Crystal & Symmetry & Case & Method & Remark & Result & lab value \\
\hline
AlBeLiS$_4$Zn & P2$_1$, monoclinic & - & r²SCAN & - & density 2.71 g/cm³; cohesive energy 4.03 eV/atom & - \\
Tl2GeO3 & Cmc21 & - & HSE & - & calculated least direct gap 2.44 eV; calculated band gap with spin-orbit coupling 2.18 eV; density 7.15 g/cm³; energy above competing phases 54 meV/atom & - \\
Ba3CaO4 & Amm2 & - & r²SCAN & - & energy of formation -2.77 eV per atom & - \\
NaO$_4$Rh$_2$ & Pmmn, orthorhombic & - & r²SCAN & - & net moment 0.00 μB per atom & - \\
Ca$_2$MnO$_5$Zn & Ima2, orthorhombic & - & SCAN & - & volume 11.7 Å³ per atom & - \\
Fe$_3$Hf$_2$Si & P6$_3$/mmc, hexagonal & - & GGA-PBEsol & - & net moment 0.64 μB per atom & - \\
La$_4$O$_{28}$Rb$_4$ReTa$_7$ (010) surface & Cm, monoclinic & - & r²SCAN & perhaps lowered by a distortion & surface energy 1.20 J/m² & - \\
Al$_3$La$_3$Ni$_2$Pt (10-10) surface & P-62m, hexagonal & spin-unpolarized & r²SCAN & - & surface energy 1.14 J/m² & - \\
O$_8$Sn$_3$Ti & P2, monoclinic & - & r²SCAN+rVV10 & - & bulk modulus 211 GPa & - \\
BiFeO$_3$ & R-3, rhombohedral & - & r²SCAN+U+rVV10 & - & density 7.10 g/cm³; energy above competing phases 96 meV/atom & BiFeO3 (R3c): density 8.4 g/cm³ \\
Gd$_2$O$_3$ & P6$_3$mc, hexagonal & - & r²SCAN & - & largest atomic moment 6.84 μB; magnetisation 0.00 T; lead of parallel spins over the best other order -5 meV per magnetic atom & - \\
MgSi10B2O24 & Cm & - & r²SCAN & - & volume 18.6 Å³ per atom & - \\
O$_{12}$Pb$_2$Sc$_4$Ti & P-1, triclinic & - & r²SCAN & - & density 6.18 g/cm³; energy above competing phases 19 meV/atom & - \\
damiaoite (In$_2$Pt) & - & - & r²SCAN & - & volume 21.9 Å³ per atom & volume 21.48 Å³/atom (diffraction) \\
SbI3Br2Cl6 & P-1 & - & DD-r²SCANH with spin-orbit coupling & - & calculated band gap 2.44 eV & - \\
quartz (O$_2$Si) & P3$_1$21, trigonal & - & DD-r²SCANH & - & excess of the least direct gap over the band gap by DD-r2SCANH 0.31 eV & - \\
LiVO2(OH)2 & C2 & (100) surface & r²SCAN+rVV10 & - & surface energy 0.35 J/m² & - \\
FI$_{13}$Nb$_6$ & C222$_1$, orthorhombic & - & r²SCAN+rVV10 & - & net moment 0.00 μB per atom & - \\
ZnO & F-43m & (110) surface & HSE06, as a correction to r²SCAN+rVV10 & - & ionisation energy by HSE06 6.98 eV; electron affinity by HSE06 4.56 eV & ZnO (P63mc): ionisation energy 7.92 eV, electron affinity 4.2 eV \\
AlGePt$_2$ (101) surface & P2$_1$/c, monoclinic & - & GGA-PBEsol & - & work function 4.70 eV & - \\
Ba$_2$Cl$_2$H$_4$Sr & I4/mmm, tetragonal & - & HSE & - & calculated band gap 3.69 eV & - \\
Cu$_3$Hf$_5$In$_3$Pt$_2$Sn$_2$ & R3m, rhombohedral & neutral Cu vacancy & r²SCAN+rVV10 & - & change of the net moment by a vacancy 0.00 μB & - \\
CuO$_4$Re & Cmcm, orthorhombic & - & r²SCAN & - & energy above competing phases 13 meV/atom & - \\
Al$_4$Ba (112) surface & I4/mmm, tetragonal & - & r²SCAN & - & work function 3.55 eV & - \\
Mg4Ti3N6 & R3 & - & r²SCAN & - & net moment 0.00 μB per atom & - \\
Ir$_3$P$_3$Pt$_5$ & I4$_1$md, tetragonal & - & GGA-PBEsol & - & shear modulus 77 GPa; Young's modulus 211 GPa & - \\
Ca$_7$Cd$_2$MgO$_{10}$ & Cm, monoclinic & - & a search for surface states (r²SCAN) & may differ on a face or cut of like energy & calculated part of the gap that surface states fill 0.23 eV; calculated reach of filled surface states into the gap 0.00 eV; calculated reach of empty surface states into the gap 0.23 eV & - \\
As$_2$Ga$_4$PSb & Pmn2$_1$, orthorhombic & - & r²SCAN+rVV10 & - & bulk modulus 72 GPa & - \\
Ge$_{11}$Sr$_{20}$ & Amm2, orthorhombic & - & r²SCAN & - & bulk modulus 31 GPa & - \\
Tb8CrTe13Cl & Cmc21 & - & r²SCAN & - & volume 28.9 Å³ per atom & volume 28.20 Å³/atom (153 K, diffraction) \\
Ru4Si3 & Pnma & - & r²SCAN & - & density 9.13 g/cm³; cohesive energy 6.15 eV/atom; states at Fermi level 0.388 per eV per atom & - \\
Al$_2$As$_2$GeO$_{12}$Si & Cmm2, orthorhombic & - & r²SCAN & - & net moment 0.00 μB per atom & - \\